Q: What does PET-OMat-S (machine-learned potential) give for RbSnP (P3m1)?
A: The bulk modulus is 26 GPa.

Q: What does MACE-MPA-0 (machine-learned potential) give for HfZr3V4N4 (I4mm)?
A: The bulk modulus is 236 GPa.

Q: What does PET-OMAD-S (machine-learned potential) give for Ti5Pd (Cmmm)?
A: The bulk modulus is 115 GPa.

Task: estimate the PBEsol result for Sc2AgSi2 (P4/mbm).
Answer: bulk modulus 109 GPa

Q: What does HSE12 give for Cs3Rb3Cl2Br4 (C2)?
A: The bulk modulus is 12 GPa.

Q: What does PET-OMAD-S+D3(BJ) (machine-learned potential) give for Pb2ZnI6 (P-31m)?
A: The bulk modulus is 19 GPa.

Task: estimate the HSE06 result for Cs2KIrH6 (Fm-3m).
Answer: bulk modulus 23 GPa

Task: estimate the HSE06 result for BaAg5 (F-43m).
Answer: bulk modulus 51 GPa

Task: estimate the PBEsol result for Ti2Pd3Ag (P4mm).
Answer: bulk modulus 171 GPa

Q: What does MACE-MPA-0 (machine-learned potential) give for Fe3MoAl2 (P3m1)?
A: The bulk modulus is 177 GPa.

Task: estimate the PET-MAD-S 1.6 (machine-learned potential) result for CsKPdH2 (I4mm).
Answer: bulk modulus 16 GPa

Q: What does PET-OMat-S (machine-learned potential) give for CoIrAg (I4mm)?
A: The bulk modulus is 147 GPa.

Task: estimate the PBEsol result for Co2PtNiAlSi (I2_12_12_1).
Answer: bulk modulus 179 GPa

Task: estimate the PET-OMAD-S (machine-learned potential) result for MgNiAl2 (Cmcm).
Answer: bulk modulus 86 GPa

Q: What does PBEsol give for ScCo3C (Pm-3m)?
A: The bulk modulus is 235 GPa.

Q: What does r²SCAN give for Ta5MoPt2 (P-4m2)?
A: The bulk modulus is 245 GPa.

Task: estimate the PBEsol result for Sr3CaBr8 (I4/mmm).
Answer: bulk modulus 33 GPa

Task: estimate the PBEsol result for ordered Mg0.125Zn0.875S (P3m1).
Answer: bulk modulus 75 GPa

Task: estimate the PET-OMAD-S (machine-learned potential) result for Sc4YN5 (Immm).
Answer: bulk modulus 193 GPa

Q: What does PET-OMAD-S (machine-learned potential) give for Ti3TaAl4 (C2/m)?
A: The bulk modulus is 116 GPa.

Task: estimate the HSE06 result for NbMoSi4 (C2/m).
Answer: bulk modulus 206 GPa

Task: estimate the PBEsol result for Mo2TiSi3 (Amm2).
Answer: bulk modulus 199 GPa

Q: What does PET-OMAD-S (machine-learned potential) give for MgScRh4 (F-43m)?
A: The bulk modulus is 183 GPa.

Q: What does PBEsol give for arsenopyrite FeAsS?
A: The bulk modulus is 165 GPa.
In experiments on FeAsS (P21/c), the bulk modulus is 123 GPa (powder, synchrotron X-ray diffraction in a diamond anvil cell to 28.2 GPa).

Task: estimate the r²SCAN result for SrPd2As2 (Fmmm).
Answer: bulk modulus 90 GPa

Q: What does r²SCAN give for NiAlH6 (R-3)?
A: The bulk modulus is 31 GPa.

Task: estimate the PET-OMAD-S (machine-learned potential) result for ordered MgTe0.5Se0.5 (P-4m2).
Answer: bulk modulus 38 GPa

Task: estimate the HSE06 result for YNiHgGe2 (I-4m2).
Answer: bulk modulus 100 GPa

Q: What does PET-OMAD-S (machine-learned potential) give for BaMg2O3 (Immm)?
A: The bulk modulus is 112 GPa.

Q: What does PBEsol give for MgRhZn (Imma)?
A: The bulk modulus is 122 GPa.

Task: estimate the HSE06 result for PtNiGeSi (Pmm2).
Answer: bulk modulus 171 GPa

Q: What does r²SCAN give for EuZn3In (I4mm)?
A: The bulk modulus is 58 GPa.